## ordered Sn0.5Ge0.5Si2N4 in No. 6, -1% uniaxial strain along [100]
PET-MAD-S 1.6+D3(BJ) (machine-learned potential) results
volume: 11.4 Å³/atom

## ordered ZnSe0.2Te0.8 in No. 119
SevenNet-l3i5 (machine-learned potential) results
volume: 28.3 Å³/atom

## bismuth tin antimonide (Bi2Sn3Sb6) in No. 160
DFT (r2SCAN) results
volume: 31.0 Å³/atom

## ordered PdCoSi0.75Ge0.25 in No. 6
PET-OMat-S (machine-learned potential) results
volume: 12.8 Å³/atom

## carbonyl sulfide (COS) in No. 160, at 6 GPa
MACE-MPA-0+D3(BJ) (machine-learned potential) results
volume: 17.1 Å³/atom

## Cu-Pd-In-Sn compound Cu2Pd2In3Sn in No. 25
DFT (r2SCAN) results
volume: 18.2 Å³/atom

## C2N2Nb3W in No. 156
PET-OMat-S (machine-learned potential) results
volume: 10.9 Å³/atom

## SSeSn in No. 186, +1% biaxial strain in the (0001) plane
rev-vdW-DF2 results
volume: 25.1 Å³/atom

## ordered YGa2Sc0.5Al0.5N4 in No. 38, -2% uniaxial strain along [001]
DFT (r2SCAN) results
volume: 13.1 Å³/atom

## RbMg2Zn2As3 in P-4m2
DFT (r2SCAN) results
volume: 24.0 Å³/atom

## V-Cr-Fe-Pt compound VCrFe4Pt18 in No. 139, -0.8% biaxial strain in the (001) plane
DFT (PBEsol) results
remark: not the ground state
volume: 14.3 Å³/atom

## hafnium bismuth antimonide (Hf3Bi2Sb) in No. 63
DFT (PBEsol) results
volume: 23.3 Å³/atom

## C15H10O2 in No. 2
DFT (LDA) results
volume: 8.6 Å³/atom
experimental value: volume = 9.78 Å³/atom (296 K, diffraction)

## Zr-Au compound ZrAu7 in No. 225
hybrid DFT (HSE06) results
volume: 18.1 Å³/atom

## neodymium bismuth oxide (Nd2BiO2) in No. 139
DFT (r2SCAN) results
remark: doubtful: the cell isn't fully relaxed
volume: 22.1 Å³/atom

## Ag-Cu-Zn compound AgCuZn4 in No. 12, -1.5% biaxial strain in the (100) plane
DFT (r2SCAN) results
volume: 13.9 Å³/atom